First-principles data

SevenNet-0 (machine-learned potential) predicts that Mg2La2Ag3AuAl2 in C2 (remark: without LO-TO splitting) has a highest phonon wavenumber at q = 0 (without LO–TO splitting) of 246 cm^-1.
When GaTaO4 (P2/c) is measured, the band gap is 4.61 eV (powder, diffuse reflectance). r2SCAN meta-GGA gives GaTaO4 in I4_1md a calculated electronic band gap of 2.9 eV.
DFT (PBEsol) gives VIr in I4_1/amd a ΔH_f of -0.4 eV atom⁻¹.
DFT (PBEsol) predicts that YZn3P3 in P6_3/mmc (remark: without LO-TO splitting) has a highest phonon wavenumber at q = 0 (without LO–TO splitting) of 360 cm^-1.
r2SCAN meta-GGA gives MgBeZn4Se6 in P3m1 a harmonic mean of the directional hole effective masses of 0.397 m₀.
DFT (PBEsol) gives SrCaPd2O6 in Amm2 a calculated minimum vertical band gap of 0.739 eV.
r2SCAN meta-GGA predicts that Rb2TlI3 in Immm (+1.5% equibiaxial strain in (001)) has a volume per atom of 49 Å³ per atom.
PET-MAD-S 1.6+D3(BJ) (machine-learned potential) predicts that RbIrS2 in R-3m has a ΔH_f of -0.9 eV atom⁻¹.
HSE06 hybrid DFT gives Ca2RuGaN in P4/mmm an electronic DOS in a window of about ±0.2 eV centered on the Fermi energy of 0.255 states/eV per atom, a shear modulus (VRH average) of 51.38 GPa, a VRH Young's modulus of 128.4 GPa, a stiffness matrix element C11 of 145.5 GPa, a stiffness matrix element C12 of 4.92 GPa and a stiffness matrix element C13 of 48.27 GPa.
DFT (PBEsol) predicts that SnCdSeTe in P4mm (remark: without LO-TO splitting) has a highest phonon wavenumber at q = 0 (without LO–TO splitting) of 128 cm^-1.
TASK gives Al4BAs5 in R3m a harmonic mean of the directional hole effective masses of 0.239 m₀.
LDA+SOC predicts that K3Sc3Se2STe3 in Cm (+0.8% uniaxial strain along [100]) has a calculated minimum vertical band gap of 1.011 eV.
HSE06 hybrid DFT predicts that MgTaIr2 in Fm-3m (remark: without LO-TO splitting) has a highest phonon wavenumber at q = 0 (without LO–TO splitting) of 327 cm^-1.
MS1 gives BaVBiO6 in P312 (remark: doubtful) a harmonic mean of the directional hole effective masses of 2.535 m₀.
In experiments on TiAl (L10 (γ), P4/mmm), the formation enthalpy is -75.3 kJ/mol (298 K). OFR2 gives TiAl in P4/mmm a ΔH_f of -0.1 eV atom⁻¹.
DFT-LDA predicts that Rb2AuBi in Cmcm has a polycrystalline shear wave velocity of 0.983 km/s and a θ_D^el of 100.8 K.